We ran r²SCAN on RhPtAl2 (P4/mmm) and found that its lowest zone-center optical phonon frequency (negative if imaginary) is 92.33 1/cm.

We ran r2SCANh on LiCu2PSe4 (I-42m) and found that its mean atomic volume is 21.2 Å^3/atom.

We ran GGA-PBEsol on NbVB4 (Pmmm, #47) (superlattice period 1 + 1) and found that its isotropic aggregate V_P is 9.949 km s⁻¹, its transverse acoustic velocity v_T in polycrystalline form is 6.146 km s⁻¹ and its elastic Debye temperature θ_D is 991.0 K.

When VCo (Pm-3m, #221) is calculated with AM05, the density of states N(E) averaged over approximately E_F ± 0.2 eV is 1.208 states/eV per atom, the ⟨v_F⟩ is 2.493 10⁵ m/s, the spin polarization near E_F is 56.71 % and the largest local magnetic moment (spin contribution) is 1.194 μ_B.

We ran GGA-PBEsol on LiAgGa2S4 (I-4, #82) and found that its bulk modulus K is 58 GPa.

Measurements on Mg0.25Zn0.75O (alloy, wurtzite, P63mc) find a band gap of 3.8 eV (film, 300 K, optical absorption). When MgZn3O4 (P-43m, #215) (under an applied pressure of 6 GPa) is calculated with HSE, the calculated band gap is 3.03 eV.

We ran HSE on BaSrIrNiO6 (F-43m) (remark: doubtful: the cell and its end members may not have kept one structure) and found that its mixing energy relative to Ba2IrNiO6 and Sr2IrNiO6 in the Fm-3m structure is 5.610 meV/atom.

We ran rVV10 on beta-AuSe (C2/m, #12) ([001] axis strained uniaxially by +1.5%) and found that its density of states N(E) averaged over approximately E_F ± 0.2 eV is 0.135 states/eV per atom, its ΔE vs. the undeformed cell is 0.497 meV/atom and its uniaxial stress σ (positive in tension) is 0.411 GPa.

When BeZn3S4 (R3m, #160) is calculated with r²SCAN, the mean atomic volume is 18.3 Å^3/atom.

Experimentally, ZnGeAs2 (I-42d) has a band gap of 1.15 eV (chalcopyrite, at Γ). We ran WC on chalcopyrite ZnGeAs2 (I-42d, #122) (remark: doubtful: the gap is so narrow that the bands may be crossed or inverted) and found that its calculated band gap is 0.05 eV.

We ran HSE on CaY2SnO6 (R3, #146) ((10-10)-plane biaxial strain: +4.5%, cell clamped out of plane) (remark: without LO-TO splitting) and found that its top zone-centre optical mode is 551 1/cm.

We ran MS-B86bl on YSc3C2 (R-3m) and found that its mean atomic volume is 19.4 Å^3/atom.

We ran HSE on Ca2La4Sn2PN (I4/mmm, #139) and found that its calculated band gap is 0.00 eV.

We ran PBEsol+DMFT on TiCu2Al (P63/mmc, #194) and found that its maximum PM-phase persistent d-shell moment is 0.169 μ_B, its largest instantaneous d-shell moment m_inst is 1.670 μ_B and its quasiparticle mass enhancement 1/Z is 1.153.

We ran PET-OMAD-S (machine-learned potential) on MgBe3P2N6 (P1, #1) and found that its transverse acoustic velocity v_T in polycrystalline form is 6.569 km s⁻¹ and its elastic Debye temperature θ_D is 1059 K.

When Rb2HfCl6 (P-3m1, #164) is calculated with PET-OMat-S (machine-learned potential), the mean atomic volume is 31.0 Å^3/atom.

We ran GGA-PBEsol on KTiF5 (Immm, #71) and found that its ΔE_f is -3.32 eV/atom.

When V2NiSi2 (P4/mbm, #127) is calculated with r2SCAN+rVV10, the ΔE_f is -0.47 eV/atom.

We ran GGA-PBEsol on MgAl2TiO6 (R-3, #148) and found that its static ε_r is 17.8.

When Sn3PbO6 (R3, #146) is calculated with GGA-PBEsol, the m_e* is 2.39 mₑ.

We ran PET-OMAD-S+D3(BJ) (machine-learned potential) on Sr3BiBr3 (Pm-3m, #221) and found that its bulk modulus K is 30 GPa.

When CuMg3Zn2 (Amm2) is calculated with HSE, the calculated band gap is 0.00 eV.

When Hf4CB3 (P4/mmm, #123) is calculated with mBEEF, the density of states N(E) averaged over approximately E_F ± 0.2 eV is 0.393 states/eV per atom.

We ran PBEsol+DMFT on TiN (P63/mmc) (started as wurtzite) and found that its maximum PM-phase persistent d-shell moment is 0.070 μ_B, its largest instantaneous d-shell moment m_inst is 1.436 μ_B and its quasiparticle mass enhancement 1/Z is 1.170.